Calculated properties

compound, symmetry, case, functional, remark, result, experiment
orthorhombic ordered Ga0.4Al0.6N, "Imm2, orthorhombic", "Zn_Al center (site 2 of 2), 1 in every 15 substituted", HSE, -, calculated largest eigenvalue gap in the neighborhood of the Fermi level 3.961 eV; calculated energy separation between the highest filled and lowest empty states 0.000 eV, "Ga0.4Al0.6N (alloy, P63mc): band gap 5.0 eV (film, 10 K, band-edge photoluminescence peak)"
monoclinic wolframite-type CuWO4, P2/c, "Y substituting for W, 1 in 4", CAM-B3LYP, not the ground state; doubtful: the cell isn't fully relaxed, calculated largest eigenvalue gap in the neighborhood of the Fermi level 4.064 eV; calculated energy separation between the highest filled and lowest empty states 4.064 eV; total magnetization of the cell 3 μ_B; highest spin moment of any atom 1.161 μ_B, "undoped CuWO4 (triclinic, wolframite-related, P-1): band gap 2.3 eV (300 K, optical absorption)"
tetragonal Zn2Ba2AsSbF2, "P4mm, tetragonal", -, HSE, -, calculated largest eigenvalue gap in the neighborhood of the Fermi level 0.528 eV; calculated energy separation between the highest filled and lowest empty states 0.528 eV, -
Ag3PSe4, Pmn21, "Al substituting for Ag (site 2 of 2), 1 in 12", WC, -, calculated largest eigenvalue gap in the neighborhood of the Fermi level 0.411 eV; calculated energy separation between the highest filled and lowest empty states 0.411 eV, -